crystal & symmetry & case & functional & remark & result & experimental value \\
\hline
double perovskite InCa$_2$SbO$_6$ & - & - & r2SCAN meta-GGA & - & atomic volume 12 A^3/atom & - \\
Al$_8$Mn$_4$Sc & I4/mmm & - & r2SCAN+DMFT at 600 K with a fixed double counting, paramagnetic, with an assumed rate for phonons & with mostly assumed scattering & ρ$_{DMFT}$(600 K) 79 μΩ cm & - \\
AsSe$_2$ & P2$_1$ & - & rev-vdW-DF2 & - & atomic volume 25 A^3/atom & - \\
InScTe$_3$(01$\bar{1}$2) slab & R3c & - & r2SCAN+rVV10 & - & specific surface energy 0.4 J/m² & - \\
Dy5As4S & I4/m & - & r2SCAN meta-GGA & - & incompressibility 88 GPa & - \\
YMoF6 & R-3 & (01-12) surface & r2SCAN meta-GGA & - & specific surface energy 0.7 J/m² & - \\
manganese antimonate & P$\bar{3}$1m & - & r2SCAN meta-GGA & - & incompressibility 131 GPa & - \\
BaLi$_2$GeTe$_4$ & I$\bar{4}$2m & - & r2SCAN meta-GGA & - & largest principal value of the r2SCAN BTE lattice thermal conductivity tensor at 300 K 1.81 W/(m·K) & - \\
Ti$_2$CSe & P6$_3$/mmc & - & r2SCAN meta-GGA & - & electrical resistivity due to phonon scattering at 300 K in the direction of highest conductivity (r²SCAN plus any spin-orbit coupling correction) 20.48 μΩ cm & - \\
pentavanadium trisilicide(001) slab & I4/mcm & - & r2SCAN meta-GGA & - & specific surface energy 2.5 J/m² & - \\
Zn$_4$HgS$_5$(11$\bar{2}$3) slab & R3m & - & r2SCAN+rVV10 & - & specific surface energy 0.7 J/m² & - \\
AlZnSbTe & R3m & - & r2SCANh & - & magnetic moment 0.0 μB/atom & - \\
NiCoU & Imma & - & r2SCAN meta-GGA & - & ΔE$_f$ -0.1 eV atom⁻¹ & - \\
Sb$_4$P$_6$Se$_{18}$ & P2$_1$/c & - & HSE06 hybrid DFT & - & calculated smallest direct gap 2.09 eV & - \\
Pd$_6$Na$_2$B & Fm$\bar{3}$m & - & r2SCAN meta-GGA & - & magnetic moment 0.0 μB/atom & - \\
GaAgSeS & Cc & temperature: 300 & Boltzmann equation in PBEsol & - & average lattice thermal conductivity at 300 K from the Boltzmann transport equation (PBEsol) 0.90 W/(m·K); lowest directional κ$_L$ at 300 K from the PBEsol phonon Boltzmann transport equation 0.82 W/(m·K); κ$_L$,max/κ$_L$,min at 300 K from the PBEsol phonon BTE 1.23; phonon ⟨Γ/ω⟩ at 300 K (PBEsol, BTE) 3.87 %; fraction of lattice thermal conductivity due to wave-like tunneling at 300 K from the Boltzmann transport equation with PBEsol 11.65 % & - \\
Cu2Sn & P63/mmc & - & r2SCAN, from the optical spectrum & - & Drude plasma frequency 6.63 eV & - \\
AuSb & Fm-3m & (311) surface & r2SCAN meta-GGA & - & vacuum work function 4.6 eV & - \\
neodymium metaphosphate & C222$_1$ & - & r2SCAN+rVV10 & - & atomic volume 13 A^3/atom & volume = 13.35 Å³/atom (diffraction) \\
NaCl-type yttrium monoselenide & - & - & r2SCAN meta-GGA & - & r2SCAN Fermi-surface spread of the superconducting gap Δ$_k$, including any spin-orbit correction 68 %; clean-limit London penetration depth (r2SCAN, with any spin-orbit correction) 43 nm; r2SCAN superconducting coherence length in the clean limit, including any spin-orbit correction 92 nm; electron–phonon coupling constant times mean square phonon energy (r2SCAN, including any spin–orbit correction) 137 meV²; logarithmic average phonon frequency ω$_{log}$ in r2SCAN, including any spin-orbit correction 10.0 meV; superconducting thermodynamic critical field B$_c$ at T = 0 K 63 mT & - \\
In$_2$MnF$_6$ & Imma & - & r2SCAN+U & - & magnetic moment 0.0 μB/atom & - \\
ScMgCsSe$_3$ & Cmcm & - & r2SCAN meta-GGA & - & magnetic moment 0.0 μB/atom & - \\
ZrTa2Al4 & I4/mmm & - & r2SCAN meta-GGA & - & magnetic moment 0.0 μB/atom & - \\
Pb3SnTe4 & P4/mmm & - & r2SCANh & - & magnetic moment 0.0 μB/atom & - \\